DFT results

Within r2SCAN meta-GGA, Ca6MgCd3In2 (space group I4mm) is found to have a crystallographic density Dx of 4.048 g/cm^3, an avg. NN distance rNN of 3.308 Å, an a-axis length of 5.445 Å, a c-axis lattice parameter of 23.01 Å and an average distance from In to its 8 nearest neighbors of 3.328 Å.
Within r2SCAN meta-GGA, Cs₂Rb₂AuI₂Cl (space group P2/m) is found to have a crystallographic density Dx of 3.950 g/cm^3, an avg. NN distance rNN of 3.566 Å, an a-axis length of 8.930 Å, a b lattice parameter of 5.147 Å, a c-axis lattice parameter of 8.947 Å and a ∠(a, c) of the conventional cell of 109.4 deg.
Within r2SCAN meta-GGA, RbMgInCl6 (space group P312) is found to have a crystallographic density Dx of 2.661 g/cm^3, an avg. NN distance rNN of 2.602 Å, an a-axis length of 6.539 Å, a c-axis lattice parameter of 7.371 Å and an average In-site bond length (6 nearest neighbors) of 2.533 Å.
fluorite-type PtSn₂ ((110) in-plane biaxial strain of +2.4%) was studied in r2SCAN meta-GGA, where its crystallographic density Dx equals 10.32 g/cm^3, its avg. NN distance rNN equals 2.798 Å, its d_min(Pt–first shell) equals 2.798 Å, its maximum distance from Pt to its first-shell neighbors equals 2.859 Å and its out-of-plane strain normal to (110) equals -2.642 %.
Within r2SCAN meta-GGA, Fr₂CaZnI₆ (space group P3̄m1) is found to have a crystallographic density Dx of 4.948 g/cm^3, an avg. NN distance rNN of 3.179 Å, an a-axis length of 8.405 Å, a c-axis lattice parameter of 7.202 Å and an average Ca-site bond length (6 nearest neighbors) of 3.083 Å.
Within r2SCAN meta-GGA, Zr₃Ga (space group Pmmn) is found to have a crystallographic density Dx of 6.825 g/cm^3, an avg. NN distance rNN of 2.949 Å, an a-axis length of 5.055 Å, a b lattice parameter of 5.917 Å, a c-axis lattice parameter of 5.586 Å and an average Zr-site bond length (12 nearest neighbors) of 3.102 Å.
Within r2SCAN meta-GGA, CuHg2ScSe4 (space group I-4) is found to have a crystallographic density Dx of 6.420 g/cm^3, an avg. NN distance rNN of 2.503 Å, an a-axis length of 5.994 Å, a c-axis lattice parameter of 11.89 Å and an average Sc-site bond length (4 nearest neighbors) of 2.585 Å.
In experiments on SrO (cubic, Fm-3m), the density is 4.99 g/cm³ (single crystal, 300 K). zinc-blende SrO (space group F-43m) was studied in r2SCAN meta-GGA, where its crystallographic density Dx equals 3.952 g/cm^3, its avg. NN distance rNN equals 2.418 Å, its a-axis length equals 5.584 Å and its shortest Sr–X distance (X any atom) equals 2.418 Å.
Within HSE06 hybrid DFT, LuY₂N₃ (space group Imm2) is found to have a crystallographic density Dx of 6.177 g/cm^3, an avg. NN distance rNN of 2.238 Å, an a-axis length of 3.685 Å, a b lattice parameter of 11.06 Å, a c-axis lattice parameter of 5.210 Å and an average Y-site bond length (4 nearest neighbors) of 2.271 Å.
YVIr₂Al (space group I4̄m2) was studied in r2SCAN meta-GGA, where its crystallographic density Dx equals 10.28 g/cm^3, its avg. NN distance rNN equals 2.616 Å, its a-axis length equals 4.043 Å, its c-axis lattice parameter equals 10.89 Å and its average V-site bond length (8 nearest neighbors) equals 2.673 Å.
Within DFT (PBEsol), Al3InSe4 (space group Pm-3m) (-0.8% uniaxial strain along [110]) is found to have a crystallographic density Dx of 5.047 g/cm^3, an avg. NN distance rNN of 2.758 Å, a d_min(Al–first shell) of 2.758 Å, a maximum distance from Al to its first-shell neighbors of 2.767 Å and a mean transverse normal strain of 0.318 %.
InNbS₄ (space group P2/c) was studied in HSE06 hybrid DFT, where its crystallographic density Dx equals 4.325 g/cm^3, its avg. NN distance rNN equals 2.401 Å, its a-axis length equals 5.720 Å, its b lattice parameter equals 7.308 Å, its c-axis lattice parameter equals 6.174 Å and its ∠(a, c) of the conventional cell equals 91.47 deg.
Experiment gives LaNiGe (I41md) a = 4.208 Å (single crystal, single-crystal X-ray diffraction). LaNiGe (space group I4₁md) was studied in r2SCAN meta-GGA, where its crystallographic density Dx equals 7.082 g/cm^3, its avg. NN distance rNN equals 2.642 Å, its a-axis length equals 4.217 Å, its c-axis lattice parameter equals 14.25 Å and its average Ni-site bond length (3 nearest neighbors) equals 2.405 Å.
Ba₄BiTe₂Br (space group I4/mmm) was studied in HSE06 hybrid DFT, where its crystallographic density Dx equals 5.207 g/cm^3, its avg. NN distance rNN equals 3.480 Å, its a-axis length equals 7.020 Å, its c-axis lattice parameter equals 14.15 Å and its average Ba-site bond length (6 nearest neighbors) equals 3.520 Å.
In the lab, SrZnSi (P63/mmc) shows a density of 4.13 g/cm³ (Ni2In type, direct density measurement) and a = 4.3, c = 9.02 Å (Ni2In type, X-ray diffraction). SrZnSi (space group P63/mmc) was studied in DFT (PBEsol), where its crystallographic density Dx equals 4.338 g/cm^3, its avg. NN distance rNN equals 2.734 Å, its a-axis length equals 4.237 Å, its c-axis lattice parameter equals 8.917 Å and its average Sr-site bond length (12 nearest neighbors) equals 3.310 Å.
Cu₂Ag₂Zn (space group I4/mmm) was studied in r2SCAN meta-GGA, where its crystallographic density Dx equals 9.557 g/cm^3, its avg. NN distance rNN equals 2.591 Å, its a-axis length equals 2.855 Å, its c-axis lattice parameter equals 17.41 Å and its average Cu-site bond length (13 nearest neighbors) equals 2.715 Å.
Co₄Ag (space group Immm) was studied in DFT (PBEsol), where its crystallographic density Dx equals 9.693 g/cm^3, its avg. NN distance rNN equals 2.417 Å and its average distance from Ag to its 12 nearest neighbors equals 2.659 Å.
Ga₂BiSbS₈ (space group Cmmm) was studied in r2SCAN meta-GGA, where its crystallographic density Dx equals 4.477 g/cm^3, its avg. NN distance rNN equals 2.454 Å, its a-axis length equals 8.304 Å, its b lattice parameter equals 8.714 Å, its c-axis lattice parameter equals 7.449 Å and its average S-site bond length (3 nearest neighbors) equals 2.527 Å.
Within r2SCAN meta-GGA, SrPbBr4 (space group P4/mmm) is found to have a crystallographic density Dx of 5.067 g/cm^3, an avg. NN distance rNN of 3.195 Å, an a-axis length of 5.222 Å, a c-axis lattice parameter of 7.384 Å and an average distance from Br to its 4 nearest neighbors of 3.198 Å.
Within r2SCAN meta-GGA, HfLuB4 (space group Pmmm) is found to have a crystallographic density Dx of 10.50 g/cm^3, an avg. NN distance rNN of 2.062 Å, an a-axis length of 3.177 Å, a b lattice parameter of 3.575 Å, a c-axis lattice parameter of 5.524 Å and an average Lu-site bond length (12 nearest neighbors) of 2.577 Å.
TaRh (space group Pnma) was studied in r2SCAN meta-GGA, where its crystallographic density Dx equals 14.80 g/cm^3, its avg. NN distance rNN equals 2.650 Å, its a-axis length equals 5.248 Å, its b lattice parameter equals 4.442 Å, its c-axis lattice parameter equals 5.463 Å and its average Rh-site bond length (12 nearest neighbors) equals 2.822 Å.
Within r2SCAN meta-GGA, Ba₂Au₃Si (space group Pmm2) is found to have a crystallographic density Dx of 8.874 g/cm^3, an avg. NN distance rNN of 2.842 Å, an a-axis length of 4.549 Å, a b lattice parameter of 4.592 Å, a c-axis lattice parameter of 8.006 Å and an average Ba-site bond length (12 nearest neighbors) of 3.506 Å.
B₃AlNSb₃ (space group R3m) was studied in r2SCAN meta-GGA, where its crystallographic density Dx equals 5.305 g/cm^3, its avg. NN distance rNN equals 2.120 Å, its a-axis length equals 3.642 Å, its c-axis lattice parameter equals 35.86 Å and its average N-site bond length (4 nearest neighbors) equals 2.048 Å.
CaPdIn5 (space group P4/mmm) was studied in r2SCAN meta-GGA, where its crystallographic density Dx equals 7.194 g/cm^3, its avg. NN distance rNN equals 2.927 Å, its a-axis length equals 4.721 Å, its c-axis lattice parameter equals 7.464 Å and its average Pd-site bond length (8 nearest neighbors) equals 2.801 Å.